| compound | symmetry | system | lab value | theory | remark | result |
|---|---|---|---|---|---|---|
| CdAg2ZrS4 | I-4 | on the lattice of CdAg2TiS4 | - | r2SCAN+rVV10 | - | theoretical band gap 1.9 eV |
| Al₃P₂As | P3m1, No. 156 | - | - | GFN1-xTB (tight binding) | - | mean atomic volume 21 Å³/atom |
| Y₂PtP | Amm2, No. 38 | - | - | SCAN | - | mean atomic volume 21 Å³/atom |
| Sb₃GaS₄Te₂ | Cm, No. 8 | on the lattice of In3GaS4Te2 | - | HISS | doubtful | theoretical band gap 0.4 eV |
| ZrTiSnS6 | Cm | - | - | r2SCAN+rVV10 | - | theoretical band gap 0.8 eV |
| HfTiIr₂Ag₂Ga₂ | P-4m2, No. 115 | - | - | r2SCAN+SOC | - | theoretical band gap 0.0 eV |
| Tl₂NaIrF₆ | Fm-3m, No. 225 | - | - | PET-MAD-S 1.6 (machine-learned potential) | - | polycrystalline shear modulus in the Voigt-Reuss-Hill approximation 25.01 GPa; Hill Young's modulus E_H 64.40 GPa; elastic tensor component C11 97.50 GPa; elastic tensor component C12 26.97 GPa; elastic tensor component C44 19.82 GPa; ν (Hill average) 0.287 |
| TiPd2 | I4/mmm | - | - | DFT-LDA | - | E_form -0.6 eV atom⁻¹ |
| Sc₂PdAuAg₂ | Amm2, No. 38 | - | - | LAK | - | density of electronic states g(E) within roughly 0.4 eV on either side of the Fermi level 0.433 states/eV per atom |
| Cs₃RbCu₂P₂ | Pm, No. 6 | - | - | GGA-PBEsol | doubtful | static dielectric constant ε_0 14 |
| MnNi₂ | C2/m, No. 12 | - | - | SevenNet-0 (machine-learned potential) | not the ground state | B_0 151 GPa |
| alpha-VIr | Cmmm | -1% uniaxial strain along [100] | unstrained VIr (Cmmm): volume = 13.67 Å³/atom (diffraction) | HSE | - | mean atomic volume 13 Å³/atom |
| Al₃Se₂S₂ | C2/m, No. 12 | - | - | r2SCAN+D3(BJ) | - | density of electronic states g(E) within roughly 0.4 eV on either side of the Fermi level 0.186 states/eV per atom |
| MgScNO | P4/mmm | at 5 GPa | - | HSEsol | - | mean atomic volume 10 Å³/atom |
| KMg₂BO₃Br₂ | R32, No. 155 | - | - | GGA-PBEsol | - | Debye temperature from elastic constants 263.6 K |
| Y₄Zr₄Pb₃Sb | I4mm, No. 107 | - | - | HSE | - | density of electronic states g(E) within roughly 0.4 eV on either side of the Fermi level 0.561 states/eV per atom |
| Na2PdC2 | P-3m1 | -3.6% uniaxial strain along [0001] | - | DFT-LDA | - | mean atomic volume 17 Å³/atom |
| LiPS | P21/m | - | - | r²SCAN | doubtful | theoretical band gap 0.0 eV |
| HgCd₄SSe₄ | R3m, No. 160 | on the lattice of HgZn4SSe4 | - | HSE | - | theoretical lowest direct band-gap energy E_dir 1.258 eV |
| LiNiO₂ | P2₁/c, No. 14 | - | - | PET-OMat-S (machine-learned potential) | - | Debye temperature from elastic constants 637.4 K |
| Pt₂InGa | P4/mmm, No. 123 | - | - | r2SCAN+SOC | doubtful | ⟨v_F⟩ 7.254 10⁵ m/s |
| RbLiCdF₆ | P312, No. 149 | - | - | PET-MAD-S 1.6 (machine-learned potential) | - | B_0 25 GPa |
| Sc2InYN4 | R3m | - | - | mTASK | doubtful | hole effective mass (harmonic mean over directions) 0.419 mₑ |
| ZrCoAs | F-43m | +2.4% biaxial strain in the (001) plane, other dimensions held | - | PET-OMat-S (machine-learned potential) | without LO-TO splitting | maximum zone-center phonon frequency (no LO-TO splitting) 229 1/cm |